DFT results

When TiTaCo2Si2 (P21/m) is calculated with DFT (PBE), the crystal density is 8.465 g/cc, the average nearest-neighbor distance ⟨dNN⟩ is 2.395 angstrom, the lattice parameter a is 6.178 angstrom, the b-axis lattice constant is 3.672 angstrom, the unit-cell parameter c is 6.967 angstrom and the β angle of the conventional unit cell is 90.04 °.

We ran DFT (PBEsol) on KLaZr2O6 (Pmm2) and found that its crystal density is 5.397 g/cc, its average nearest-neighbor distance ⟨dNN⟩ is 2.177 angstrom, its lattice parameter a is 4.093 angstrom, its b-axis lattice constant is 8.299 angstrom, its unit-cell parameter c is 4.135 angstrom and its mean bond length between the Zr site and its 6 nearest neighbours is 2.080 angstrom.

In experiments on AgNiO2 (R-3m), a = 2.939, c = 18.37 Å (diffraction). We ran DFT (PBEsol) on 3R-AgNiO2 and found that its crystal density is 7.426 g/cc, its average nearest-neighbor distance ⟨dNN⟩ is 1.969 angstrom, its lattice parameter a is 2.904 angstrom, its unit-cell parameter c is 18.24 angstrom and its mean bond length between the Ni site and its 6 nearest neighbours is 1.933 angstrom.

We ran DFT (PBE) on AgGaB4C4 (P2/m) and found that its crystal density is 4.214 g/cc, its average nearest-neighbor distance ⟨dNN⟩ is 1.688 angstrom, its lattice parameter a is 4.729 angstrom, its b-axis lattice constant is 2.778 angstrom, its unit-cell parameter c is 8.212 angstrom and its β angle of the conventional unit cell is 100.8 °.

We ran DFT (PBEsol) on ordered Al0.5In1.5O3 (R3) and found that its crystal density is 6.710 g/cc, its average nearest-neighbor distance ⟨dNN⟩ is 1.996 angstrom, its lattice parameter a is 5.337 angstrom, its unit-cell parameter c is 14.07 angstrom and its mean bond length between the Al site and its 6 nearest neighbours is 1.950 angstrom.

In the lab, GaBO3 (R-3c) shows a = 4.566, c = 14.176 Å (single crystal, 100 K, single-crystal X-ray diffraction). When calcite-type GaBO3 is calculated with DFT (PBEsol), the crystal density is 4.952 g/cc, the average nearest-neighbor distance ⟨dNN⟩ is 1.505 angstrom, the lattice parameter a is 4.590 angstrom, the unit-cell parameter c is 14.17 angstrom and the mean bond length between the Ga site and its 6 nearest neighbours is 1.996 angstrom.

In the lab, BPO4 (tetragonal, I-4) shows a density of 2.804 g/cm³ (X-ray density, grown by chemical transport). We ran DFT (PBEsol) on BPO4 (I-4) (P = 15 GPa) and found that its crystal density is 3.353 g/cc, its average nearest-neighbor distance ⟨dNN⟩ is 1.466 angstrom and its shortest B nearest-neighbor distance is 1.451 angstrom.

When Sn2SrCaTi4O12 (I4/mmm) is calculated with DFT-LDA, the crystal density is 5.435 g/cc, the average nearest-neighbor distance ⟨dNN⟩ is 2.060 angstrom, the lattice parameter a is 5.452 angstrom, the unit-cell parameter c is 15.39 angstrom and the mean bond length between the Sn site and its 12 nearest neighbours is 2.761 angstrom.

As measured, unstrained FeAl (ordered bcc, Pm-3m) has a density of 5.37 g/cm³. We ran DFT (PBEsol) on CsCl-type FeAl (+2% strain applied along the [001] axis) and found that its crystal density is 5.927 g/cc, its average nearest-neighbor distance ⟨dNN⟩ is 2.471 angstrom, its min. Al–1NN distance is 2.471 angstrom, its longest Al bond length in the first coordination shell is 2.471 angstrom and its mean strain normal to the load axis is -0.653 %.

When Zr2Hf3N5 (I4/mmm) is calculated with DFT (PBEsol), the crystal density is 11.37 g/cc, the average nearest-neighbor distance ⟨dNN⟩ is 2.238 angstrom, the lattice parameter a is 3.193 angstrom, the unit-cell parameter c is 22.58 angstrom and the mean bond length between the Hf site and its 6 nearest neighbours is 2.251 angstrom.

When TaSi2CGe2 (Cm) is calculated with r2SCAN meta-GGA, the crystal density is 6.365 g/cc, the average nearest-neighbor distance ⟨dNN⟩ is 2.090 angstrom, the lattice parameter a is 12.90 angstrom, the b-axis lattice constant is 3.036 angstrom, the unit-cell parameter c is 5.876 angstrom and the β angle of the conventional unit cell is 116.6 °.

We ran DFT (PBE) on TlAlH4 (C2/c) and found that its crystal density is 5.443 g/cc, its average nearest-neighbor distance ⟨dNN⟩ is 1.849 angstrom, its lattice parameter a is 12.52 angstrom, its b-axis lattice constant is 4.817 angstrom, its unit-cell parameter c is 5.014 angstrom and its β angle of the conventional unit cell is 108.2 °.